Relaxed structures from a DFT study of W on Al's site in AlF3 (R-3c)

They can include metastable forms and reference structures, such as a clean host or a free molecule. Learned potentials proposed many of the starting structures, and made any amorphous part.

A periodic cell (15 Al, 48 F and 1 W atoms, charge +3), relaxed in DD-RSH-CAM with forces of up to 0.35 eV/Å left:
64
Lattice="-4.884 -8.4593 0 -9.768 0 0 -4.884 -2.8198 -8.323" pbc="T T T"
F -11.031 -8.078 -7.379
F -7.024 -5.517 -7.379
F -11.244 -3.326 -7.38
F -14.479 -9.89 -7.282
F -9.222 -9.918 -7.286
F -15.974 -7.894 -7.283
F -13.498 -7.598 -7.286
F -13.743 -3.972 -7.288
F -6.334 -3.03 -7.289
F -8.657 -7.485 -7.182
F -11.918 -5.679 -7.181
F -8.723 -3.756 -7.182
Al -14.65 -8.459 -6.242
Al -9.805 -8.285 -6.121
Al -7.455 -4.351 -6.121
Al -12.039 -4.282 -6.122
F -10.868 -9.44 -5.319
F -5.923 -4.694 -5.319
F -12.505 -2.783 -5.32
F -15.797 -9.324 -5.199
F -13.325 -9.021 -5.202
F -14.825 -7.031 -5.202
F -10.304 -6.956 -5.18
F -8.356 -5.446 -5.178
F -10.639 -4.514 -5.18
F -8.488 -8.854 -5.11
F -13.189 -5.137 -5.108
F -7.619 -2.925 -5.111
Al -14.65 -5.64 -4.163
Al -9.767 -5.639 -4.162
Al -12.208 -1.41 -4.163
Al -7.323 -1.41 -4.163
F -11.912 -8.354 -3.215
F -6.344 -6.142 -3.217
F -11.044 -2.425 -3.216
F -8.894 -6.764 -3.144
F -11.178 -5.833 -3.145
F -9.229 -4.322 -3.143
F -4.707 -4.248 -3.123
F -6.207 -2.259 -3.124
F -3.734 -1.955 -3.126
F -7.026 -8.496 -3.006
F -13.609 -6.584 -3.006
F -8.662 -1.84 -3.008
Al -7.494 -6.997 -2.204
Al -12.078 -6.93 -2.203
Al -9.727 -2.992 -2.203
Al -4.882 -2.82 -2.083
F -10.808 -7.522 -1.143
F -7.613 -5.6 -1.144
F -10.875 -3.795 -1.143
F -13.198 -8.249 -1.038
F -5.787 -7.308 -1.039
F -6.033 -3.683 -1.041
F -3.557 -3.386 -1.043
F -10.306 -1.361 -1.041
F -5.052 -1.389 -1.043
F -8.287 -7.952 -0.944
F -12.507 -5.761 -0.947
F -8.5 -3.204 -0.947
Al -12.208 -4.23 -0.001
Al -7.323 -4.23 -0.001
W -9.763 -0.003 -0.003
Al -4.882 0 -0.001

A periodic cell (15 Al, 48 F and 1 W atoms, charge +2, net moment 1 μB), relaxed in DD-RSH-CAM with forces of up to 0.54 eV/Å left:
64
Lattice="-4.884 -8.4593 0 -9.768 0 0 -4.884 -2.8198 -8.323" pbc="T T T"
F -11.056 -8.056 -7.366
F -7.026 -5.557 -7.363
F -11.224 -3.319 -7.371
F -14.442 -9.892 -7.283
F -15.99 -7.937 -7.284
F -13.522 -7.572 -7.291
F -9.272 -9.837 -7.237
F -8.667 -7.47 -7.214
F -11.921 -5.669 -7.213
F -13.675 -3.914 -7.237
F -8.735 -3.778 -7.211
F -6.352 -3.141 -7.21
Al -14.65 -8.464 -6.246
Al -9.781 -8.351 -6.165
Al -7.415 -4.307 -6.163
Al -12.079 -4.274 -6.15
F -10.859 -9.443 -5.286
F -5.929 -4.697 -5.28
F -12.507 -2.793 -5.294
F -15.776 -9.359 -5.208
F -13.309 -8.991 -5.213
F -14.858 -7.036 -5.214
F -10.214 -6.992 -5.199
F -8.365 -5.359 -5.187
F -10.696 -4.57 -5.191
F -8.456 -8.858 -5.118
F -13.208 -5.154 -5.13
F -7.636 -2.906 -5.116
Al -14.65 -5.644 -4.167
Al -9.764 -5.644 -4.167
Al -12.207 -1.414 -4.167
Al -7.323 -1.414 -4.167
F -11.895 -8.382 -3.218
F -6.323 -6.132 -3.203
F -11.075 -2.43 -3.217
F -8.833 -6.718 -3.142
F -13.601 -6.589 -3.054
F -11.165 -5.928 -3.148
F -9.316 -4.295 -3.135
F -4.672 -4.252 -3.12
F -6.222 -2.296 -3.121
F -3.755 -1.929 -3.127
F -7.025 -8.495 -3.041
F -8.671 -1.844 -3.047
Al -12.115 -6.979 -2.172
Al -7.45 -7.014 -2.183
Al -9.75 -2.935 -2.169
Al -4.881 -2.823 -2.088
F -13.181 -8.146 -1.123
F -10.797 -7.511 -1.122
F -5.856 -7.373 -1.096
F -7.61 -5.618 -1.121
F -10.863 -3.818 -1.12
F -3.541 -3.35 -1.05
F -10.257 -1.449 -1.098
F -5.09 -1.396 -1.051
F -8.309 -7.969 -0.964
F -12.505 -5.731 -0.972
F -6.008 -3.715 -1.043
F -8.474 -3.23 -0.968
Al -12.207 -4.233 -0.006
Al -7.324 -4.234 -0.006
Al -4.881 -0.004 -0.005
W -0.006 -0.005 -0.008

A periodic cell (15 Al, 48 F and 1 W atoms, charge +1, net moment 2 μB), relaxed in DD-RSH-CAM with forces of up to 0.40 eV/Å left:
64
Lattice="-4.884 -8.4593 0 -9.768 0 0 -4.884 -2.8198 -8.323" pbc="T T T"
F -11.074 -8.055 -7.353
F -7.023 -5.566 -7.352
F -11.203 -3.3 -7.354
F -14.423 -9.881 -7.28
F -15.995 -7.947 -7.28
F -13.534 -7.551 -7.281
F -9.288 -9.82 -7.168
F -8.668 -7.455 -7.217
F -11.886 -5.686 -7.214
F -13.625 -3.965 -7.168
F -8.745 -3.781 -7.214
F -6.386 -3.138 -7.171
Al -14.65 -8.459 -6.243
Al -9.771 -8.38 -6.18
Al -12.138 -4.265 -6.18
Al -7.39 -4.274 -6.179
F -10.864 -9.44 -5.264
F -5.925 -4.691 -5.266
F -12.507 -2.786 -5.266
F -15.767 -9.364 -5.209
F -13.306 -8.975 -5.211
F -14.873 -7.038 -5.211
F -10.179 -7.008 -5.195
F -8.373 -5.313 -5.192
F -10.744 -4.596 -5.195
F -8.444 -8.842 -5.101
F -13.199 -5.183 -5.099
F -7.652 -2.893 -5.101
Al -14.65 -5.64 -4.163
Al -9.766 -5.639 -4.162
Al -12.207 -1.41 -4.162
Al -7.324 -1.41 -4.162
F -11.878 -8.385 -3.225
F -6.333 -6.096 -3.227
F -11.088 -2.438 -3.225
F -7.025 -8.492 -3.06
F -8.788 -6.683 -3.13
F -13.607 -6.587 -3.06
F -11.159 -5.966 -3.132
F -9.353 -4.27 -3.129
F -4.658 -4.241 -3.115
F -6.225 -2.304 -3.115
F -3.765 -1.916 -3.117
F -8.668 -1.84 -3.062
Al -12.143 -7.006 -2.146
Al -7.393 -7.015 -2.145
Al -9.761 -2.897 -2.144
Al -4.882 -2.82 -2.082
F -13.145 -8.141 -1.154
F -5.907 -7.314 -1.158
F -10.245 -1.46 -1.157
F -10.786 -7.498 -1.111
F -7.645 -5.594 -1.111
F -10.863 -3.825 -1.108
F -8.328 -7.979 -0.971
F -12.509 -5.713 -0.973
F -5.997 -3.729 -1.044
F -3.537 -3.332 -1.045
F -8.458 -3.225 -0.972
F -5.109 -1.398 -1.046
Al -12.208 -4.229 -0.001
Al -7.324 -4.23 -0.001
W -9.765 -0.004 -0.008
Al -4.882 0 -0.001

A periodic cell (15 Al, 48 F and 1 W atoms, net moment 3 μB), relaxed in DD-RSH-CAM with forces of up to 0.44 eV/Å left:
64
Lattice="-4.884 -8.4593 0 -9.768 0 0 -4.884 -2.8198 -8.323" pbc="T T T"
W -9.767 -11.269 -8.321
F -11.198 -3.291 -7.352
F -14.409 -9.881 -7.273
F -11.086 -8.055 -7.349
F -16.003 -7.96 -7.273
F -13.543 -7.538 -7.276
F -7.016 -5.576 -7.35
F -8.672 -7.407 -7.213
F -11.846 -5.706 -7.21
F -8.784 -3.807 -7.21
F -9.232 -9.76 -7.14
F -13.601 -4.042 -7.139
F -6.465 -3.12 -7.141
Al -14.65 -8.459 -6.244
Al -9.757 -8.404 -6.198
Al -12.163 -4.266 -6.197
Al -7.378 -4.251 -6.197
F -10.863 -9.443 -5.256
F -5.923 -4.69 -5.259
F -12.508 -2.785 -5.259
F -15.759 -9.368 -5.21
F -13.306 -8.967 -5.213
F -14.88 -7.041 -5.213
F -10.163 -7.018 -5.199
F -8.373 -5.296 -5.197
F -10.759 -4.605 -5.198
F -8.432 -8.815 -5.072
F -13.183 -5.204 -5.07
F -7.681 -2.898 -5.071
Al -14.65 -5.64 -4.162
Al -9.766 -5.64 -4.163
Al -12.208 -1.41 -4.163
Al -7.324 -1.41 -4.163
F -11.85 -8.382 -3.254
F -6.349 -6.075 -3.256
F -11.099 -2.464 -3.254
F -7.023 -8.494 -3.066
F -8.772 -6.675 -3.127
F -13.609 -6.589 -3.067
F -11.159 -5.984 -3.129
F -9.368 -4.262 -3.127
F -4.651 -4.238 -3.112
F -6.226 -2.313 -3.112
F -3.772 -1.911 -3.115
F -8.668 -1.836 -3.068
Al -12.154 -7.029 -2.129
Al -7.368 -7.014 -2.128
Al -9.774 -2.877 -2.129
Al -4.882 -2.82 -2.082
F -13.066 -8.161 -1.185
F -5.931 -7.238 -1.186
F -10.299 -1.519 -1.187
F -10.748 -7.473 -1.115
F -7.686 -5.573 -1.116
F -10.86 -3.871 -1.112
F -3.528 -3.319 -1.053
F -5.123 -1.398 -1.052
F -8.334 -7.989 -0.974
F -12.515 -5.703 -0.977
F -5.989 -3.74 -1.049
F -8.446 -3.224 -0.975
Al -12.208 -4.23 -0.001
Al -7.324 -4.23 -0.001
Al -4.882 0 -0.001

A periodic cell (15 Al, 48 F and 1 W atoms, charge -4, net moment 1 μB), relaxed in DD-RSH-CAM with forces of up to 0.16 eV/Å left:
64
Lattice="-4.884 -8.4593 0 -9.768 0 0 -4.884 -2.8198 -8.323" pbc="T T T"
Al -12.187 -7.228 -8.317
Al -17.063 -7.043 -8.317
F -6.91 -5.627 -7.558
F -11.212 -3.465 -7.411
F -14.828 -9.931 -7.303
F -13.596 -7.624 -7.296
F -11.956 -5.805 -7.262
F -8.742 -3.664 -7.342
F -16.042 -7.979 -7.219
F -11.05 -7.988 -7.229
F -8.657 -7.433 -7.226
F -13.599 -4.036 -7.249
F -12.59 -9.865 -7.066
F -9.101 -9.811 -7.045
Al -7.1 -2.994 -6.989
Al -12.267 -4.354 -6.255
Al -14.672 -8.535 -6.24
Al -9.693 -8.454 -6.205
F -8.491 -5.364 -5.278
F -12.492 -2.846 -5.259
F -10.795 -9.473 -5.193
F -15.759 -9.442 -5.159
F -14.918 -7.12 -5.225
F -10.202 -7.133 -5.184
F -10.877 -4.723 -5.242
F -7.572 -2.832 -5.19
F -13.393 -8.946 -5.063
F -13.237 -5.277 -5.103
F -8.392 -8.845 -5.043
F -5.877 -4.71 -5.033
Al -9.691 -5.728 -4.208
Al -7.303 -1.457 -4.182
Al -4.957 -5.73 -4.13
Al -12.224 -1.481 -4.146
F -11.815 -8.47 -3.253
F -13.555 -6.687 -3.165
F -11.192 -6.035 -3.169
F -9.428 -4.264 -3.208
F -11.117 -2.5 -3.194
F -3.821 -2.036 -3.166
F -8.815 -6.685 -3.137
F -6.22 -6.361 -3.065
F -6.235 -2.424 -3.117
F -8.63 -1.943 -3.086
F -7.08 -8.645 -3.048
F -4.596 -4.378 -2.997
Al -12.185 -7.063 -2.148
Al -9.745 -2.963 -2.115
Al -4.898 -2.929 -2.083
Al -6.858 -7.41 -1.671
F -13.025 -8.203 -1.215
F -10.797 -7.525 -1.18
F -10.821 -4.002 -1.181
F -8.534 -8.029 -1.104
F -8.39 -3.472 -1.062
F -3.531 -3.364 -1.089
F -10.071 -1.671 -1.079
F -5.178 -1.488 -1.099
F -7.532 -5.781 -1.026
F -12.441 -5.709 -0.998
F -5.988 -3.794 -1.018
F -5.131 -6.378 -0.787
W -5.133 -8.291 -0.11
Al -4.969 -0.035 -0.077

A periodic cell (15 Al, 48 F and 1 W atoms, charge -5), relaxed in DD-RSH-CAM with forces of up to 0.25 eV/Å left:
64
Lattice="-4.884 -8.4593 0 -9.768 0 0 -4.884 -2.8198 -8.323" pbc="T T T"
Al -12.217 -7.195 -8.312
Al -7.341 -7.09 -8.275
F -7.033 -5.644 -7.549
F -14.965 -9.91 -7.371
F -11.168 -3.517 -7.399
F -18.214 -9.875 -7.329
F -8.731 -7.551 -7.283
F -13.661 -7.538 -7.307
F -11.994 -5.772 -7.29
F -8.642 -3.526 -7.33
F -16.057 -7.945 -7.158
F -11.126 -7.941 -7.213
F -13.602 -3.995 -7.221
F -12.819 -9.683 -6.988
Al -6.998 -2.667 -7.004
Al -9.753 -8.896 -6.523
Al -14.641 -8.568 -6.254
Al -12.264 -4.361 -6.246
F -10.886 -4.775 -5.258
F -15.762 -9.471 -5.168
F -10.113 -7.181 -5.22
F -14.935 -7.145 -5.205
F -8.471 -5.274 -5.221
F -12.465 -2.911 -5.207
F -7.548 -2.76 -5.215
F -10.849 -9.433 -5.117
F -8.485 -9.045 -5.147
F -13.251 -5.306 -5.119
F -13.437 -8.91 -4.957
F -5.881 -4.728 -5.034
Al -9.691 -5.809 -4.253
Al -2.48 -1.478 -4.161
Al -4.963 -5.749 -4.137
Al -7.326 -1.445 -4.132
F -11.825 -8.483 -3.216
F -13.556 -6.681 -3.164
F -11.194 -6.092 -3.193
F -9.524 -4.27 -3.176
F -11.151 -2.464 -3.155
F -7.108 -8.621 -3.079
F -8.795 -6.662 -3.109
F -6.249 -2.423 -3.075
F -8.651 -1.966 -3.065
F -3.83 -2.045 -3.15
F -6.205 -6.356 -3.028
F -4.613 -4.379 -3.021
Al -12.184 -7.084 -2.15
Al -4.895 -2.95 -2.076
Al -9.792 -2.947 -2.076
Al -6.836 -7.379 -1.615
F -13.078 -8.233 -1.272
F -10.804 -7.629 -1.215
F -8.514 -8 -1.097
F -10.832 -3.979 -1.113
F -8.402 -3.453 -1.072
F -3.536 -3.439 -1.118
F -5.098 -1.518 -1.058
F -7.532 -5.752 -1.016
F -12.35 -5.733 -1.024
F -6.008 -3.777 -1.015
F -10.099 -1.641 -1.034
F -4.99 -6.225 -0.76
Al -4.944 -0.045 -0.064
W -5.039 -8.157 -0.008

A periodic cell (15 Al, 48 F and 1 W atoms, charge -3), relaxed in DD-RSH-CAM with forces of up to 0.17 eV/Å left:
64
Lattice="-4.884 -8.4593 0 -9.768 0 0 -4.884 -2.8198 -8.323" pbc="T T T"
Al -17.007 -6.986 -8.311
Al -9.747 -2.837 -8.299
F -14.529 -5.165 -7.354
F -11.128 -3.298 -7.372
F -14.35 -9.888 -7.252
F -9.401 -9.756 -7.282
F -15.968 -7.997 -7.263
F -13.506 -7.605 -7.338
F -8.637 -7.468 -7.309
F -11.971 -5.634 -7.339
F -11.079 -7.917 -7.217
F -8.717 -3.788 -7.225
F -7.133 -5.694 -7.124
F -6.34 -3.137 -7.027
Al -12.815 -4.121 -6.836
Al -14.591 -8.446 -6.255
Al -9.678 -8.452 -6.246
Al -7.332 -4.215 -6.182
F -13.3 -5.029 -5.268
F -12.473 -2.756 -5.285
F -15.642 -9.361 -5.187
F -10.787 -9.414 -5.186
F -13.205 -8.876 -5.233
F -8.318 -8.882 -5.191
F -14.838 -7.017 -5.244
F -10.743 -4.722 -5.18
F -9.928 -7.071 -5.14
F -8.311 -5.178 -5.103
F -5.971 -4.627 -5.102
F -7.661 -2.81 -5.112
Al -12.152 -9.848 -4.162
Al -14.582 -5.589 -4.22
Al -12.141 -1.464 -4.201
Al -9.735 -5.522 -4.125
F -7.069 -8.458 -3.175
F -11.827 -8.414 -3.162
F -13.462 -6.521 -3.206
F -6.183 -6.114 -3.203
F -8.611 -1.795 -3.169
F -8.636 -6.527 -3.052
F -11.057 -6.076 -3.079
F -9.457 -4.152 -3.086
F -4.555 -4.231 -3.098
F -11.048 -2.304 -3.123
F -6.18 -2.344 -3.107
F -3.755 -1.897 -3.146
Al -7.248 -7.074 -2.097
Al -12.138 -7.005 -2.094
Al -4.809 -2.817 -2.081
Al -9.687 -2.531 -1.858
F -13.209 -7.93 -1.152
F -5.84 -7.474 -1.226
F -8.252 -3.452 -1.171
F -10.77 -7.49 -1.06
F -3.461 -3.293 -1.058
F -5.076 -1.398 -1.075
F -8.372 -7.959 -1.001
F -7.438 -5.687 -1.009
F -12.412 -5.601 -1.04
F -10.75 -3.799 -0.998
F -5.848 -3.764 -1.013
F -1.649 -1.491 -0.715
W -9.716 -0.571 -0.149
Al -7.258 -4.238 -0.013

A periodic cell (15 Al, 48 F and 1 W atoms, charge -3), relaxed in DD-RSH-CAM with forces of up to 0.31 eV/Å left:
64
Lattice="-4.884 -8.4593 0 -9.768 0 0 -4.884 -2.8198 -8.323" pbc="T T T"
Al -14.594 -11.273 -8.309
Al -17.026 -6.98 -8.311
Al -12.123 -7.039 -8.313
F -14.686 -5.286 -7.508
F -14.35 -9.862 -7.262
F -15.967 -7.971 -7.264
F -13.499 -7.595 -7.347
F -8.658 -7.443 -7.302
F -11.967 -5.6 -7.335
F -11.071 -3.282 -7.333
F -9.398 -9.72 -7.24
F -11.085 -7.875 -7.164
F -8.692 -3.735 -7.222
F -7.199 -5.69 -7.117
F -6.268 -3.117 -6.937
Al -12.67 -3.993 -6.756
Al -14.585 -8.428 -6.263
Al -9.679 -8.435 -6.234
Al -7.316 -4.197 -6.19
F -13.336 -5.003 -5.304
F -12.461 -2.738 -5.335
F -15.641 -9.351 -5.196
F -10.767 -9.399 -5.16
F -13.195 -8.869 -5.248
F -8.303 -8.85 -5.184
F -14.823 -7.019 -5.234
F -9.926 -7.06 -5.1
F -8.361 -5.132 -5.12
F -10.808 -4.729 -5.131
F -6.005 -4.679 -5.082
F -7.658 -2.808 -5.095
Al -12.142 -9.837 -4.172
Al -14.572 -5.589 -4.218
Al -12.147 -1.438 -4.211
Al -9.742 -5.541 -4.12
F -7.069 -8.459 -3.171
F -11.821 -8.404 -3.17
F -13.432 -6.502 -3.21
F -6.129 -6.143 -3.16
F -11.082 -2.349 -3.19
F -3.768 -1.899 -3.182
F -8.618 -1.793 -3.21
F -4.568 -4.221 -3.109
F -9.46 -4.128 -3.1
F -6.192 -2.331 -3.085
F -8.584 -6.471 -3.043
F -11.027 -6.08 -3.016
Al -7.207 -7.081 -2.075
Al -12.154 -7.023 -2.066
Al -4.809 -2.805 -2.085
Al -9.676 -2.669 -1.979
F -13.207 -8.015 -1.17
F -5.821 -7.599 -1.213
F -8.234 -3.502 -1.192
F -10.814 -3.842 -1.074
F -3.47 -3.309 -1.082
F -5.05 -1.381 -1.07
F -8.384 -7.908 -1.02
F -10.787 -7.503 -1.031
F -7.34 -5.703 -0.969
F -12.452 -5.638 -1.003
F -5.838 -3.736 -0.995
F -1.816 -1.411 -0.687
W -9.725 -0.79 -0.23

A periodic cell (15 Al, 48 F and 1 W atoms, charge -2, net moment 1 μB), relaxed in DD-RSH-CAM with forces of up to 0.11 eV/Å left:
64
Lattice="-4.884 -8.4593 0 -9.768 0 0 -4.884 -2.8198 -8.323" pbc="T T T"
Al -14.596 -11.244 -8.319
W -14.232 -3.293 -7.899
F -14.571 -5.18 -7.489
F -14.301 -9.814 -7.298
F -9.298 -9.756 -7.285
F -15.98 -7.956 -7.285
F -11.096 -7.992 -7.32
F -13.51 -7.527 -7.277
F -8.67 -7.448 -7.266
F -11.856 -5.646 -7.305
F -7.162 -5.625 -7.279
F -8.687 -3.757 -7.264
F -10.986 -3.203 -7.236
F -6.379 -3.161 -7.034
Al -12.363 -4.1 -6.374
Al -9.745 -8.455 -6.267
Al -14.615 -8.42 -6.255
Al -7.355 -4.24 -6.188
F -10.846 -9.446 -5.257
F -15.712 -9.354 -5.232
F -13.267 -8.913 -5.209
F -8.405 -8.866 -5.154
F -10.083 -7.074 -5.189
F -14.892 -7.045 -5.189
F -8.429 -5.226 -5.208
F -10.865 -4.692 -5.228
F -13.245 -5.18 -5.127
F -6.01 -4.704 -5.132
F -7.7 -2.862 -5.075
F -12.442 -2.77 -5.125
Al -12.192 -9.86 -4.17
Al -17.06 -9.836 -4.16
Al -14.618 -5.62 -4.165
Al -9.806 -5.623 -4.192
F -11.84 -8.41 -3.207
F -6.25 -6.055 -3.171
F -9.457 -4.218 -3.161
F -11.095 -2.412 -3.236
F -7.018 -8.435 -3.142
F -13.558 -6.577 -3.086
F -8.688 -6.574 -3.124
F -11.133 -6.051 -3.111
F -4.585 -4.199 -3.114
F -6.201 -2.315 -3.128
F -8.646 -1.827 -3.116
F -3.77 -1.83 -3.085
Al -12.163 -7.043 -2.078
Al -7.263 -7.017 -2.063
Al -9.774 -2.817 -2.117
Al -4.857 -2.792 -2.081
F -10.237 -1.419 -1.304
F -13.042 -8.092 -1.087
F -10.725 -7.444 -1.084
F -5.942 -7.355 -1.099
F -7.644 -5.577 -1.068
F -10.86 -3.827 -1.11
F -5.943 -3.746 -1.068
F -8.372 -3.279 -1.126
F -3.507 -3.28 -1.057
F -8.359 -7.997 -1.041
F -12.477 -5.646 -1.006
F -5.138 -1.386 -1.041
Al -12.185 -4.204 -0.001
Al -7.317 -4.185 -0.013

A periodic cell (15 Al, 48 F and 1 W atoms, charge -2, net moment 3 μB), relaxed in DD-RSH-CAM with forces of up to 0.27 eV/Å left:
64
Lattice="-4.884 -8.4593 0 -9.768 0 0 -4.884 -2.8198 -8.323" pbc="T T T"
Al -14.584 -11.242 -8.321
W -14.203 -3.3 -7.836
F -14.587 -5.203 -7.548
F -14.301 -9.807 -7.306
F -9.327 -9.707 -7.344
F -11.111 -7.978 -7.322
F -15.98 -7.948 -7.283
F -13.518 -7.517 -7.276
F -8.673 -7.427 -7.26
F -11.845 -5.647 -7.304
F -7.162 -5.624 -7.274
F -8.656 -3.736 -7.267
F -10.965 -3.209 -7.231
F -6.323 -3.197 -7.026
Al -14.616 -8.42 -6.256
Al -9.752 -8.446 -6.281
Al -12.303 -4.121 -6.327
Al -7.345 -4.246 -6.184
F -10.849 -9.44 -5.264
F -15.718 -9.357 -5.241
F -13.268 -8.916 -5.213
F -8.412 -8.878 -5.172
F -14.889 -7.053 -5.178
F -10.083 -7.069 -5.187
F -8.43 -5.216 -5.198
F -10.856 -4.69 -5.216
F -13.238 -5.201 -5.108
F -5.994 -4.715 -5.138
F -7.681 -2.863 -5.085
F -12.45 -2.783 -5.102
Al -12.19 -9.86 -4.176
Al -17.066 -9.833 -4.162
Al -14.617 -5.631 -4.15
Al -9.806 -5.629 -4.174
F -11.097 -2.42 -3.257
F -11.852 -8.414 -3.2
F -7.026 -8.424 -3.158
F -6.268 -6.045 -3.184
F -13.578 -6.596 -3.051
F -8.699 -6.582 -3.121
F -11.147 -6.062 -3.106
F -9.466 -4.225 -3.149
F -4.585 -4.204 -3.111
F -6.196 -2.311 -3.132
F -8.644 -1.836 -3.132
F -3.768 -1.827 -3.077
Al -12.171 -7.06 -2.058
Al -7.27 -7.009 -2.069
Al -9.786 -2.797 -2.118
Al -4.858 -2.792 -2.08
F -10.273 -1.373 -1.374
F -10.72 -7.447 -1.084
F -5.945 -7.325 -1.12
F -7.665 -5.565 -1.076
F -10.873 -3.813 -1.113
F -5.952 -3.744 -1.076
F -8.377 -3.26 -1.132
F -3.513 -3.288 -1.057
F -13.016 -8.144 -1.046
F -8.355 -7.996 -1.046
F -12.477 -5.66 -0.992
F -5.132 -1.388 -1.033
Al -12.188 -4.203 0.001
Al -7.329 -4.177 -0.02

A periodic cell (16 Al and 48 F atoms), relaxed in DD-RSH-CAM with forces of up to 0.26 eV/Å left:
64
Lattice="-4.884 -8.4593 0 -9.768 0 0 -4.884 -2.8198 -8.323" pbc="T T T"
Al -17.061 -7.036 -8.284
F -11.222 -3.473 -7.479
F -15.137 -9.85 -7.435
F -13.619 -7.429 -7.364
F -7.136 -5.394 -7.387
F -9.595 -9.906 -7.33
F -11.077 -7.911 -7.299
F -15.987 -7.733 -7.172
F -8.675 -7.494 -7.24
F -12.03 -5.661 -7.248
F -13.708 -3.722 -7.237
F -8.736 -3.64 -7.14
F -13.018 -9.624 -6.886
Al -14.412 -8.635 -6.331
Al -12.222 -4.238 -6.261
Al -9.796 -8.45 -6.235
Al -7.517 -4.308 -6.078
F -10.886 -9.436 -5.251
F -10.802 -4.704 -5.273
F -5.995 -4.658 -5.322
F -12.374 -2.788 -5.286
F -15.695 -9.33 -5.179
F -8.441 -8.969 -5.23
F -14.82 -7.011 -5.233
F -10.102 -7.093 -5.126
F -8.424 -5.353 -5.13
F -13.28 -5.081 -5.141
F -7.607 -2.89 -5.071
F -13.395 -8.806 -4.846
Al -17.044 -9.846 -4.207
Al -14.666 -5.671 -4.196
Al -12.204 -9.82 -4.128
Al -9.83 -5.656 -4.123
F -11.833 -8.37 -3.187
F -6.3 -6.145 -3.194
F -9.482 -4.2 -3.166
F -3.729 -1.979 -3.179
F -7.134 -8.461 -3.101
F -11.219 -5.938 -3.144
F -4.734 -4.249 -3.148
F -11.065 -2.295 -3.129
F -6.194 -2.26 -3.099
F -8.782 -6.583 -3.03
F -13.592 -6.537 -3.041
F -8.614 -1.852 -2.992
Al -12.147 -7.002 -2.132
Al -7.354 -7.046 -2.077
Al -9.756 -2.813 -2.076
Al -4.854 -2.828 -2.097
F -10.737 -7.584 -1.288
F -13.126 -8.052 -1.104
F -5.928 -7.561 -1.055
F -7.524 -5.612 -1.083
F -10.866 -3.727 -1.066
F -3.523 -3.41 -1.079
F -8.417 -3.285 -1.055
F -5.984 -3.678 -1.026
F -10.072 -1.389 -0.955
F -4.963 -1.42 -1.038
F -8.354 -7.951 -0.938
F -12.391 -5.711 -0.936
Al -14.454 -8.39 -0.157
Al -9.805 -8.422 -0.023
Al -7.336 -4.226 -0.005

A periodic cell (15 Al, 48 F and 1 W atoms, charge -5), relaxed in HSE06 with forces of up to 0.20 eV/Å left:
64
Lattice="-4.884 -8.4593 0 -9.768 0 0 -4.884 -2.8198 -8.323" pbc="T T T"
Al -12.217 -7.185 -8.32
Al -7.329 -7.053 -8.244
F -6.916 -5.627 -7.474
F -18.152 -9.918 -7.354
F -14.956 -9.896 -7.396
F -11.263 -3.428 -7.417
F -13.695 -7.468 -7.302
F -8.781 -7.506 -7.3
F -11.876 -5.756 -7.309
F -8.697 -3.604 -7.317
F -11.175 -7.989 -7.192
F -13.672 -4.111 -7.244
F -16.124 -8.002 -7.113
F -12.823 -9.706 -6.969
Al -6.994 -2.733 -6.991
Al -9.756 -8.949 -6.573
Al -12.274 -4.366 -6.255
Al -14.631 -8.569 -6.243
F -10.819 -4.658 -5.275
F -8.417 -8.956 -5.189
F -10.228 -7.166 -5.207
F -15.051 -7.139 -5.188
F -8.385 -5.384 -5.238
F -12.596 -2.924 -5.201
F -7.647 -2.786 -5.189
F -15.671 -9.598 -5.146
F -10.774 -9.542 -5.096
F -13.196 -5.417 -5.141
F -13.361 -8.786 -4.956
F -5.802 -4.597 -5.036
Al -9.674 -5.815 -4.264
Al -12.251 -1.477 -4.173
Al -4.962 -5.728 -4.144
Al -7.323 -1.444 -4.125
F -11.719 -8.486 -3.202
F -13.606 -6.764 -3.164
F -11.24 -5.988 -3.207
F -9.407 -4.259 -3.185
F -3.902 -1.915 -3.151
F -6.985 -8.609 -3.107
F -8.835 -6.738 -3.095
F -11.233 -2.574 -3.142
F -6.32 -2.532 -3.071
F -8.729 -1.858 -3.07
F -6.253 -6.234 -3.016
F -4.449 -4.367 -3.019
Al -12.182 -7.063 -2.157
Al -9.798 -2.943 -2.079
Al -4.891 -2.942 -2.083
Al -6.817 -7.379 -1.609
F -13.025 -8.289 -1.259
F -10.747 -7.511 -1.236
F -8.477 -8.14 -1.132
F -10.753 -4.046 -1.071
F -8.345 -3.341 -1.073
F -3.476 -3.275 -1.082
F -5.261 -1.52 -1.064
F -7.64 -5.762 -1.006
F -12.421 -5.678 -1.046
F -5.948 -3.88 -1.033
F -10.224 -1.636 -1.032
F -5.005 -6.235 -0.753
Al -4.969 -0.051 -0.079
W -5.03 -8.18 -0.013
